Calculated properties

PBEsol+U gives Zn3BeN2O (P4/mmm) an average volume per atom of 9.6 Å³/atom.
SevenNet-0 (machine-learned potential) gives TiPtNiCd (I-4m2) (remark: doubtful: it relaxed to a cell whose proportions differ from the given one's by over 8%; without LO-TO splitting) a top zone-centre optical mode of 162 cm⁻¹.
MVS predicts that Sn3S (Pmm2) (ε_biax = +2% in the (001) plane) (remark: doubtful: the k-mesh, or the interpolation on it, may be too coarse) has an electronic density of states near the Fermi level (within about 0.2 eV) of 0.319 states/eV per atom and a mean Fermi velocity ⟨vF⟩ of 8.242 10⁵ m/s.
r2SCAN gives SrZnBiF (P4/nmm) (ε_biax = +0.5% in the (001) plane) an E_strain of 0.309 meV atom⁻¹ and a ⟨σ∥⟩ (tension positive) of 0.425 GPa.
evGW0@PBEsol gives Cs3K2AgSb2 (R-3m) (-2.4% biaxial strain in the (10-10) plane) a computed lowest direct band-gap energy E_dir of 2.333 eV.
r2SCAN gives Sr2LuSbO6 (C2/m) a Hill shear modulus of 74.77 GPa, a polycrystalline Young's modulus (Hill) of 193.0 GPa, a Poisson's ratio (Hill) of 0.291, a polycrystalline longitudinal sound velocity of 6.093 km/s and a transverse elastic wave velocity in the polycrystal of 3.310 km/s.
PBEsol gives Sc5Ag4In (P4/mmm) a heat of formation of -0.36 eV per atom.
rev-vdW-DF2 gives HfZrVS6 (P3m1) a lattice constant a of 3.526 Å, a lattice parameter c of 17.12 Å, a density ρ of 4.621 g/cc and a mean distance to the closest neighbouring atom of 2.496 Å.
PBEsol predicts that SrMoS4 (I41/amd) has a computed band gap Eg of 0.94 eV.
PBEsol predicts that GaNbO4 (C2/m) (under uniaxial strain of +1.5% in the [100] direction) has an average volume per atom of 12.5 Å³/atom. Experimentally, unstrained GaNbO4 (C2) has a volume of 12.59 Å³/atom (diffraction).
PBEsol gives Cu4Pd3Sn3 (P3m1) an average volume per atom of 17.2 Å³/atom.
PBEsol+DMFT gives FePd4Si2 (R-3m) a largest local d moment surviving at long times in the paramagnet of 2.591 Bohr magnetons and a largest equal-time local magnetic moment of any d shell of 2.748 Bohr magnetons.